First-principles data

Formula & Space group & System & lab value & Method & Atomic volume [Å³ per atom] \\
\hline
ordered In0.5Al0.5Sb & I-42d, tetragonal & +1% isotropic strain within the (001) plane & - & PET-MAD-S 1.6+D3(BJ) (machine-learned potential) & 32 \\
SnZrPb2O6 & R3m, rhombohedral & - & - & LDA & 14 \\
Mo2WNbS8 & Pmm2, orthorhombic & - & - & GFN1-xTB (tight binding) & 17 \\
palladium & Fm-3m, cubic & - & volume 14.75 Å³/atom (diffraction) & r2SCAN & 15 \\
TaHfCN & P3m1, trigonal & - & - & PET-MAD-S 1.6 (machine-learned potential) & 11 \\
Co6HfGe4Si2 & P-6m2, hexagonal & - & - & r2SCAN & 12 \\
GeSi2O6 & C2 & +1.5% uniaxial strain along [010] & - & rigid-ion Morse (force field) & 14 \\
Al2GaBAs4 & P-42m & +2.4% biaxial strain in the (001) plane & - & PBEsol & 21 \\
Co3NiSi4 & R3, rhombohedral & - & - & MACE-MPA-0 (machine-learned potential) & 11 \\
TlPd5As & P4/mmm, tetragonal & +2% [100] uniaxial strain & - & PET-OMat-S (machine-learned potential) & 17 \\
PbCsClBr2 & P4/mmm, tetragonal & - & - & PBE & 42 \\
FeMg3Na3Ge4 & P6_3mc, hexagonal & - & - & PBE & 22 \\
spinel nickel germanate & - & +1.6% isotropic strain within the (001) plane & - & PET-OMat-S (machine-learned potential) & 10 \\
barium iron niobate & P4/mmm, tetragonal & 7.5 GPa & - & r2SCAN & 13 \\
ordered Y2Hf0.5Zr0.5O5 & Amm2, orthorhombic & +0.75% isotropic strain within the (100) plane & - & SevenNet-0 (machine-learned potential) & 16 \\
CdHgSSe & P3m1 & -1.6% uniaxial strain along [0001] & - & MACE-MPA-0 (machine-learned potential) & 28 \\
ilmenite lithium niobate & - & +2.4% isotropic strain within the (0001) plane & unstrained LiNbO3 (R-3): volume 11.26 Å³/atom (diffraction) & PBE & 12 \\
ZnSrF4 & P4/mmm, tetragonal & - & ZnSrF4 (I41/a): volume 14.42 Å³/atom (diffraction) & PBEsol & 13 \\
AlB2-type scandium diboride & P6/mmm, hexagonal & 12 GPa & ScB2 (P6/mmm) at ambient pressure: volume 10.08 Å³/atom (diffraction) & PBEsol & 9 \\
Ge2SiC & Pmm2, orthorhombic & -2% [010] uniaxial strain & - & PBE & 16 \\
Fe2Co3Ni & Cm & - & - & EAM (force field) & 11 \\
TiNb3O8 & Cmmm, orthorhombic & -3% [010] uniaxial strain & - & PBE & 11 \\
bct tin & I4/mmm, tetragonal & - & volume 29.51 Å³/atom (diffraction) & PET-MAD-S 1.6 (machine-learned potential) & 27 \\
NbZr3Si2Ge2 & Pm & - & - & optB88-vdW & 18 \\
ordered WS0.75Se1.25 & P3m1, trigonal & -3% isotropic strain within the (0001) plane & - & GFN1-xTB (tight binding) & 17 \\
yttrium oxytelluride & I4/mmm, tetragonal & - & - & PBEsol & 19 \\
Pb4C3Ge & P-4m2, tetragonal & 6 GPa & - & PBEsol & 20 \\
HfTi3O8 & P2/m & -1% biaxial strain in the (001) plane & - & PBE & 11 \\
ordered HgS0.25Se0.25Te0.5 & Pm, monoclinic & - & - & MACE-MPA-0 (machine-learned potential) & 33 \\
Ti2N2O & Cmc21 & - & - & MACE-MPA-0 (machine-learned potential) & 17 \\
Al2GaPAs2 & P3m1, trigonal & -0.5% [0001] uniaxial strain & - & PBE & 23 \\
La3AgGeS7 & P63 & +1% biaxial strain in the (0001) plane & - & r2SCAN & 24 \\